orthorhombic magnesium molybdate (Cmcm, #63)
functional: SevenNet-0 (machine-learned potential)
min. optical phonon freq. at Γ (imag. as negative): 100.8 cm^-1

orthorhombic Sr2TiSnO6 (Pmm2, #25)
functional: SevenNet-l3i5 (machine-learned potential)
V/N: 13.2 Å³ per atom

orthorhombic MgCuPCl (Pmm2, #25), under uniaxial strain of +1.5% in the [100] direction
functional: DFT-PBEsol
density of states N(E) averaged over approximately EF ± 0.2 eV: 0.272 states/eV per atom
average vF: 4.620 10⁵ m/s

α-anhydrous magnesium chloride, at 1 GPa
functional: DFT (LDA)
V/N: 20.1 Å³ per atom
observed: MgCl2 (R-3m) at ambient pressure: volume = 21.88 Å³/atom (diffraction)